DFT results

PBEsol run on Mn3FePd4 (P2/m), +1% biaxial strain in the (001) plane finished: total magnetic moment per atom = 2.0 μB/atom
PET-OMAD-S (machine-learned potential) run on Cu₇Cd (Fm3̄m, cubic) finished: volume per atom = 12 Å³/atom
PBEsol run on Ti₄AlN₃ (P6₃/mmc, hexagonal) finished: volume per atom = 11 Å³/atom; vs experimental value: volume = 11.33 Å³/atom (diffraction)
r2SCAN run on NbRuFeIn (F4̄3m, cubic) finished: volume per atom = 15 Å³/atom
HSE06 run on MgGeO₃ (R32, rhombohedral) finished: calculated direct gap E_g,dir = 5.125 eV; vs experimental value: MgGeO3 (Pbca): optical gap = 5.68 eV (polycrystal, 295 K, diffuse reflectance)
HSE06 run on Cs₂BaCdAs₂ (C2, monoclinic) finished: E_f = -0.7 eV per atom
LDA (VWN) run on LuInS₃ (Cmc2₁, orthorhombic) finished: calculated energy band gap = 1.6 eV
PBEsol run on Ti₆In₂N (P4/mmm, tetragonal) finished: electronic density of states near the Fermi level (within about 0.2 eV) = 1.211 states/eV per atom
SevenNet-0 (machine-learned potential) run on Nb₈Al (C2/m, monoclinic) (remark: without LO-TO splitting) finished: highest-frequency Γ mode without LO–TO splitting = 251 cm-1
r2SCAN+D3(BJ) run on CBr₄ (C2/c, monoclinic), 8 GPa finished: calculated direct gap E_g,dir = 2.763 eV
PET-OMat-S (machine-learned potential) run on Cu₅CoAl₄ (P4/mmm, tetragonal) finished: elastic tensor component C11 = 115.5 GPa, elastic tensor component C12 = 134.8 GPa, elastic tensor component C13 = 118.6 GPa, elastic tensor component C33 = 173.6 GPa, elastic tensor component C44 = 81.00 GPa
rev-vdW-DF2 run on Pd₆TeSe₇ (Cm, monoclinic) (remark: doubtful: it includes the strain energy of another functional's geometry) finished: E_f = -0.2 eV per atom